| formula | symmetry | system | method | remark | result | measured |
|---|---|---|---|---|---|---|
| B2 RhAl | Pm-3m | molybdenum-on-aluminum substitution, 25% Mo | DFT (PBE) | - | a-axis lattice constant 3.051 angstrom; mean dopant-site bond length (CN = 8) 2.642 angstrom; change in average atomic volume 4.959 % | - |
| B1 magnesium monoxide(0 0 1) slab | - | 10.5 Å film | HSE06@PBE | - | E_vac − E_VBM 6.5 eV | MgO (Fm-3m): ionisation energy 6.7 eV (MIES) |
| BC₈ | - | 2D form, far pair | DFT (PBE) | doubtful | total spin magnetic moment of the cell 0.220 μB; maximum atom-resolved spin moment 0.016 μB; E_int of the pair (< 0 for attraction) 0.283 eV | - |
| MoTi(0 1 0) slab | Cmmm | 9.3 Å film | DFT (LDA) | - | N(E) within ~0.2 eV of EF 1.067 states/eV per atom | - |
| Pt₃SSe₅ | P3m1 | chromium-on-platinum substitution (site 2 of 3), 1 in 12 | rev-vdW-DF2 | - | N(E) within ~0.4 eV of EF 0.225 states/eV per atom; DOS spin polarization near EF 2.34 %; total spin magnetic moment of the cell 2.899 μB; maximum atom-resolved spin moment 2.810 μB | - |
| PbCaBa₂O | P4/mmm | - | MACE-MPA-0 (machine-learned potential) | doubtful: the cell and its end members may not have kept one structure | ΔH_mix relative to Ba₃PbO (Pm-3m) and Ca₃PbO (Pm-3m) 52.76 meV per atom | - |
| C49 HfSi2 | Cmcm | (110) surface, 14.3 Å film | DFT (PBE) | - | γ_surf 1.8 J/m² | - |
| 3C-carborundum(1 1 0) slab | F-43m | 4.6 Å film, hydrogen-capped | PBE0@PBE | - | E_vac − E_VBM 6.2 eV | - |
| TaNSe | P21/c | (001) surface, 8.4 Å film | PET-OMat-S (machine-learned potential) | - | γ_surf 0.9 J/m² | - |
| α-germanium(II) selenide | Pnma | - | hybrid DFT (HSE06) | - | calculated minimum direct band gap 1.429 eV | smallest direct gap 1.15 eV (single crystal, room-temperature absorption) |
| BaCO3 | R3m | (11-20) surface, 10.8 Å film | HSE06@PBE | - | calculated VBM–CBM gap 5.6 eV | - |
| Si₃C | P3m1 | neutral silicon monovacancy (site 8 of 9), 36-atom cell | GFN1-xTB (tight binding) | - | N(E) within ~0.4 eV of EF 0.153 states/eV per atom | - |
| NiAs-type CuSn(10-10) slab | P6₃/mmc | 3.6 Å film | DFT (PBEsol) | - | N(E) within ~0.2 eV of EF 0.506 states/eV per atom | - |
| Bi₂Ca | Cmcm | - | DFT (PBEsol) | - | formation enthalpy -0.6 eV per atom | - |
| rock-salt hafnium(IV) carbide | - | - | DFT (PBE) | doubtful: it includes the strain energy of another functional's geometry | formation enthalpy -1.0 eV per atom | formation enthalpy -219 kJ/mol, or -1.13 eV/atom (NaCl type) |
| ZnBaOSe | Pm | - | DFT (r2SCAN) | - | average electron effective mass 0.44 mₑ | - |
| Ag3SbSe3 | R3c | Ge substituting for Sb, 1 in 4 | DFT (PBE) | - | calculated width of the largest electronic gap close to EF 0.552 eV; calculated occupied-unoccupied gap 0.000 eV | - |
| In₂SeS | Pmn2₁ | - | optB86b-vdW | - | average electron effective mass 0.23 mₑ | - |
| SnGeS₂Se₂ | Pm | 2D form, 2 layers | PBE+D3(BJ) | - | average nearest-neighbor distance 2.523 angstrom; vertical distance between the top and bottom atoms 8.903 angstrom; average layer spacing d_avg 5.872 angstrom | - |
| Zn₃Be₃Se₃Te₂S | P31m | - | DFT (PBE) | - | calculated VBM–CBM gap 2.0 eV | - |
| VTiSi₄(0 1 0) slab | Amm2 | 7.0 Å film | rev-vdW-DF2 | - | electron work function 4.7 eV | - |
| GeSSe | P3m1 | - | PBE+D3(BJ) | - | G_VRH 23.98 GPa; polycrystalline Young's modulus (Hill) 60.10 GPa; elastic constant C11 134.5 GPa; elastic constant C12 42.67 GPa; elastic constant C13 15.44 GPa; elastic constant C33 35.29 GPa | - |
| zincite (zinc monoxide) | - | (10-10) face, 8.4 Å film | DFT (LDA) | - | electron affinity (EA) 5.2 eV | electron affinity 4.6 eV ((10-10) face) |
| NbTa₂Si₆(0 0 1) slab | C222 | 6.6 Å film | PET-MAD-S 1.6 (machine-learned potential) | - | γ_surf 2.4 J/m² | - |